First-principles data

PET-MAD-S 1.6 (machine-learned potential) predicts that trigonal MgCd3S3Se (P3m1) (under an applied pressure of 1 GPa) has an average volume per atom of 25 A^3/atom.
SevenNet-l3i5 (machine-learned potential) gives trigonal MgSc2GeO6 (P-3m1) ((0001)-plane biaxial strain: +1.6%) an average volume per atom of 13 A^3/atom.
MACE-MPA-0 (machine-learned potential) gives monoclinic Ni2NbPO7 (Cm) (remark: not the ground state) an average volume per atom of 12 A^3/atom.
SevenNet-0 (machine-learned potential) gives monoclinic Zn2Sn2P3Sb (C2) an average volume per atom of 25 A^3/atom.
HSEsol gives trigonal ZrNbMo4 (P-3m1) (at the lattice parameters of WNbMo4) a calculated E_g of 0.0 eV.
DFT-HSE06 predicts that hexagonal LiSnN (P63mc) has a density ρ of 5.136 g cm⁻³, an average nearest-neighbor distance of 2.190 Å, a length of lattice vector a of 3.233 Å, a unit cell dimension c of 9.974 Å and an average distance from the Sn site to its 3 nearest neighbors of 2.185 Å.
DFT-r2SCAN gives trigonal Cu3AuSn2 (P-3m1) an electronic DOS in a window of about ±0.2 eV centered on the Fermi energy of 0.337 states/eV per atom, a direction-averaged Drude plasma frequency of 7.069 eV, a Drude ħω_p (ab-plane component) of 7.185 eV, a Drude plasma frequency for light polarized along c of 6.832 eV, a product of resistivity and electron mean free path, averaged over directions of 9.687 10⁻¹⁶ Ω m² and a (ρλ)_ab of 9.420 10⁻¹⁶ Ω m².
DFT (LDA) gives rhombohedral KRb3BeP2 (R3m) a calculated E_g of 1.0 eV.
vdW-DF3-opt2 gives cubic MgZn3Se4 (P-43m) a calculated min. direct gap of 1.364 eV.
DFT-HSE06 predicts that cubic VCoSi (F-43m) (remark: without LO-TO splitting) has a highest-frequency Γ mode without LO–TO splitting of 383 1/cm.
DFT-PBEsol predicts that tetragonal LiAgB2O4 (I-4) has an average volume per atom of 8 A^3/atom.
MACE-MPA-0 (machine-learned potential) gives tetragonal NaAg4Br5 (I4/mmm) ((001)-plane biaxial strain: +1.6%) a minimum optical phonon frequency ω_min at the Γ point (imaginary modes negative) of 18.54 1/cm.
PBEsol+D3(BJ) gives GaAl3As4 (Amm2) a calculated min. direct gap of 1.170 eV. Measurements on Ga0.25Al0.75As (alloy, F-43m) find a smallest direct gap of 2.42 eV (300 K, Schottky barrier photoresponse).
DFT-HSE06 predicts that orthorhombic CaNiC2 (Amm2) has an average volume per atom of 12 A^3/atom.
AM05 predicts that orthorhombic HfAl2Si (Cmcm) has a formation energy of -0.4 eV atom⁻¹.
DFT-PBEsol gives trigonal Mg2HgZn3S6 (P3m1) a minimum optical phonon frequency ω_min at the Γ point (imaginary modes negative) of 24.77 1/cm.
DFT-r2SCAN gives tetragonal ZrAgCu (I4mm) (remark: without LO-TO splitting) a highest-frequency Γ mode without LO–TO splitting of 209 1/cm.
DFT-r2SCAN predicts that orthorhombic Ta3WCo2 (Fmm2) has a minimum optical phonon frequency ω_min at the Γ point (imaginary modes negative) of 89.60 1/cm.
HSEsol predicts that SrMgAu2Si2 (P-3m1) has an electronic DOS in a window of about ±0.2 eV centered on the Fermi energy of 0.293 states/eV per atom, a modulus of rigidity (Hill average) of 44.72 GPa, a polycrystalline Young's modulus (Hill) of 113.8 GPa, an elastic tensor component C11 of 192.6 GPa, an elastic tensor component C12 of 69.03 GPa and an elastic tensor component C13 of 48.20 GPa.
DFT-PBEsol gives rhombohedral MgIn2GeO6 (R-3) (at the lattice parameters of MgLa2GeO6) a calculated min. direct gap of 1.619 eV.
PET-MAD-S 1.6+D3(BJ) (machine-learned potential) gives β-GaS (P63/mmc) an average volume per atom of 21 A^3/atom. Experiment gives it a volume of 21.57 Å³/atom (diffraction).
DFT-PBEsol gives rhombohedral Cs3K2AgSb2 (R-3m) (remark: doubtful) a hole conductivity effective mass (directional harmonic mean) of 1.218 m_0.
r2SCAN+SOC predicts that B19 WIr (Pmma) (-0.8% biaxial strain in the (001) plane) has an electronic DOS in a window of about ±0.2 eV centered on the Fermi energy of 0.603 states/eV per atom, an average band velocity magnitude at E_F of 5.380 10⁵ m/s, an energy relative to the unstrained structure of 4.641 meV atom⁻¹ and an average in-plane normal stress (+ tensile, − compressive) of -6.334 GPa.
DFT-r2SCAN predicts that hexagonal boron antimonide (P63mc) has a largest normal-mode wavenumber at the simulation cell's Brillouin-zone center of 619.2 1/cm.
r2SCAN+SOC predicts that monoclinic Sc2MoC2 (C2/c) has an electronic DOS in a window of about ±0.2 eV centered on the Fermi energy of 0.492 states/eV per atom.
DFT-PBEsol gives tetragonal Cs2SF4Cl2 (I4/m) an average volume per atom of 27 A^3/atom.
PET-MAD-S 1.6 (machine-learned potential) gives tetragonal Zr4Ti4SiGe3 (I4mm) (remark: without LO-TO splitting) a highest-frequency Γ mode without LO–TO splitting of 321 1/cm.
DFT-PBEsol predicts that tetragonal AuNi2Si (I4/mcm) has an electronic DOS in a window of about ±0.4 eV centered on the Fermi energy of 0.534 states/eV per atom, a modulus of rigidity (Hill average) of 58.02 GPa, a polycrystalline Young's modulus (Hill) of 157.8 GPa, an elastic tensor component C11 of 278.6 GPa, an elastic tensor component C12 of 126.2 GPa and an elastic tensor component C13 of 147.4 GPa.
AM05 gives trigonal Co2In3 (P-3m1) an electronic DOS in a window of about ±0.2 eV centered on the Fermi energy of 0.932 states/eV per atom, a spin polarization ratio near the Fermi energy of -24.03 % and a maximum local spin moment of 0.355 Bohr magnetons.
DFT (LDA) gives monoclinic Pb4SSeTe2 (Pm) a minimum optical phonon frequency ω_min at the Γ point (imaginary modes negative) of 21.69 1/cm.
DFT-PBEsol predicts that tetragonal LaPtGe2Sn (I4mm) has a minimum optical phonon frequency ω_min at the Γ point (imaginary modes negative) of 57.91 1/cm.
DFT-HSE06 predicts that magnetite (ferroferric oxide) (Fd-3m) (uniaxially strained by -3% along [001]) has an electronic DOS in a window of about ±0.4 eV centered on the Fermi energy of 0.144 states/eV per atom, a spin polarization ratio near the Fermi energy of -100 %, a maximum local spin moment of 4.010 Bohr magnetons, an energy relative to the unstrained structure of 1.531 meV atom⁻¹ and a uniaxial tensile stress (negative in compression) of -4.569 GPa. In the lab, unstrained Fe3O4 (Fd-3m) shows an ordered moment of 3.82 μB (for Fe, A site, polarized neutron diffraction).